Simulation summary

compound; symmetry; observed; method; average volume per atom [Å^3/atom]
wurtzite CdO; -; CdO (Fm-3m): volume = 12.94 Å³/atom (diffraction); HSE; 16.5
Ti4Co; No. 87; -; r²SCAN; 15.3
Sn2BiSbSe5; No. 8; -; GGA-PBEsol; 28.0
Ta4GaTe2Se2S4; No. 44; -; GGA-PBEsol; 22.3
TaTi2O6; No. 162; -; SevenNet-0 (machine-learned potential); 10.9
Ge4N4SO; No. 8; -; SevenNet-0 (machine-learned potential); 15.0
SnGe4Si; No. 8; -; r²SCAN; 24.2
Cd2HgZn2S5; No. 8; -; r²SCAN+D3(BJ)-ATM; 22.7
GeSi7; No. 12; -; AM05; 22.1
Mg4AgAu5InHg; No. 10; -; r²SCAN; 18.3
BeZnTeS; No. 8; -; r²SCAN; 20.9
Sc2MgS4; Fd-3m; volume = 21.43 Å³/atom (diffraction); PET-OMat-S (machine-learned potential); 21.9
SnGe3S2Te2; No. 8; -; PET-OMat-S (machine-learned potential); 26.2
MgPdAg6; Fmmm; -; GGA-PBEsol; 16.4
Zr5NbBC4; No. 12; -; r²SCAN; 14.1
Ti2Cu3Al; P63/mmc; -; MACE-MPA-0 (machine-learned potential); 14.2
BaSrAl4O8; No. 1; -; GGA-PBEsol; 14.3
PdNi3GeSi; P3m1; -; GGA-PBEsol; 11.8
V; No. 227; V (Im-3m): volume = 13.94 Å³/atom (diffraction); PET-MAD-S 1.6 (machine-learned potential); 13.8
Al3PAsSb; No. 20; -; r²SCAN; 24.0
Ti4InBiN2; No. 187; -; r²SCAN; 15.0
LaPtSi2; No. 63; -; PET-MAD-S 1.6 (machine-learned potential); 19.7
Zr3Hf2TiGeSi2; No. 38; -; GGA-PBEsol; 18.5
Ba2Sr3Pd; No. 71; -; r²SCAN; 51.1